DFT results

## Na2HgGaF8 (Cmmm)
HSE06 hybrid DFT results
calculated electronic band gap: 1.90 eV

## CLa$_{4}$STe$_{2}$ (P2/m)
HSE06 hybrid DFT results
calculated electronic band gap: 0.00 eV

## Tb2O2Se (P-3m1)
HSE06 hybrid DFT results
remark: 4f levels left out
calculated electronic band gap: 3.13 eV

## Ti3O5(OH)2 (C2/m)
HSE06 hybrid DFT results
calculated electronic band gap: 4.78 eV
measured: Ti3O5(OH)2 (layered trititanate, C2/m): band gap = 3.65 eV (nanostructure, UV-vis diffuse reflectance)

## Cu$_{5}$Pt$_{4}$Rh (P-1)
r2SCAN meta-GGA results
calculated electronic band gap: 0.00 eV

## AlO$_{22}$Sr$_{2}$V$_{11}$ (Amm2)
HSE06 hybrid DFT results
calculated electronic band gap: 1.31 eV

## Cs$_{2}$NpO$_{6}$Sr (Fm-3m)
r2SCAN meta-GGA results
calculated electronic band gap: 0.00 eV

## CdO$_{4}$PbZn (Imma)
HSE06 hybrid DFT results
calculated electronic band gap: 1.21 eV